Simulation summary

Cu2O4SiZn [I-42d, tetragonal]; hybrid DFT (HSE06); formation energy -1.63 eV per atom
CdK2Te2 [Ibam, orthorhombic], (1 2 0) face; r²SCAN+rVV10; surface energy 0.30 J/m²
BiF8In [I4/m, tetragonal]; HSE06+D3; theoretical band gap 3.66 eV
Fe2NiSi5Tb2 [Ibam, orthorhombic], (1 0 1) face; DFT (r2SCAN); surface energy 1.43 J/m²
Al7Sb2Te8 [P1]; hybrid DFT (HSE06); theoretical band gap 2.43 eV
In4SbAsP2 [Pc]; hybrid DFT (HSE06); theoretical least direct gap 0.86 eV; theoretical band gap with spin-orbit coupling 0.75 eV
MgMnO3 [R-3], (0001) surface, on: anion, u: Mn 0; r²SCAN+U with 0 eV on Mn; adsorption energy of H on an anion -0.36 eV
TaGe [P4/nmm]; DFT (r2SCAN); bulk modulus 171 GPa
Ge3TeZr5 [P21/c, monoclinic], (1 0 0) face; DFT (r2SCAN); work function 3.82 eV
AsNbO5 [P21/c, monoclinic]; DD-r²SCANH with spin-orbit coupling; excess of the least direct gap over the band gap by DD-r2SCANH 0.00 eV
Pd8Be7Zn [Pm-3m]; DFT (r2SCAN); volume 11.5 Å³ per atom
LiMg2N6TaZr2 [Fdd2, orthorhombic]; DFT (r2SCAN); density 6.32 g/cm³; cohesive energy 5.92 eV/atom
lutetium scandate [R-3, rhombohedral]; hybrid DFT (HSE06); theoretical band gap 6.36 eV
IrMg6O36V11 [Cm, monoclinic], nonmagnetic calculation; DFT (r2SCAN); theoretical band gap 0.22 eV
Cd3I4Te [I-4m2, tetragonal]; r²SCAN+rVV10; shear modulus 7 GPa; Young's modulus 18 GPa
lanthanum oxide [C2/m, monoclinic]; DFT (r2SCAN); formation energy -3.58 eV per atom [experiment: La2O3 (P-3m1): formation enthalpy = -430.5 kcal/mol (298 K)]
Ca6Ge8SbO24 [C2]; DFT (r2SCAN); formation energy -2.31 eV per atom
SSeTi [P21/m, monoclinic]; r²SCAN+rVV10; volume 20.8 Å³ per atom
ilmenite-type MnNiO3; hybrid DFT (HSE06); theoretical least direct gap 3.59 eV; density 5.72 g/cm³; energy above competing phases -38 meV/atom [experiment: MnNiO3 (rhombohedral, R-3): band gap = 2.2 eV (nanostructure, UV-visible absorption)]
NbIn32Sn16Te15 [P-4]; r²SCAN+rVV10; density 5.48 g/cm³; energy above competing phases 102 meV/atom; cohesive energy 3.00 eV/atom; states at Fermi level 0.00 per eV per atom
K2Li6CeO6 [R-3]; DFT (r2SCAN); shear modulus 30 GPa; Young's modulus 73 GPa
tricobalt boride [Pnma, orthorhombic], (1 0 1) face; DFT (r2SCAN); work function 4.48 eV
O32PdSn7Sr16 [P2/m, monoclinic]; r²SCANh; volume 14.6 Å³ per atom
Ac3BaCu2N4 [Amm2, orthorhombic]; DFT (r2SCAN); volume 19.7 Å³ per atom
AlCoO3 [R32, rhombohedral]; TASK; theoretical excess of the least direct gap over the band gap in TASK 0.11 eV
H8Ni7 [Fm-3m, cubic], (1 0 0) face; RPBE; adsorption energy of H by RPBE 0.22 eV
CaBi2O4 [C2/m]; r²SCAN+U; shear modulus 16 GPa; Young's modulus 40 GPa
Ga3Pt5 [Pmma, orthorhombic], point defect v_Pt^{0}, Pt-rich chemical potentials; DFT (r2SCAN); formation energy 0.89 eV
BaF5KPb [P3m1, trigonal]; r²SCAN+U; theoretical least direct gap 5.48 eV
Cu5O3 [P-3m1, trigonal]; DFT (r2SCAN); shear modulus 6 GPa; Young's modulus 17 GPa
RbTi4O3N2 [R-3m]; r²SCAN+rVV10; bulk modulus 197 GPa
AlLu2Ru [P4/mmm, tetragonal], (1 0 2) face; DFT (r2SCAN); work function 3.52 eV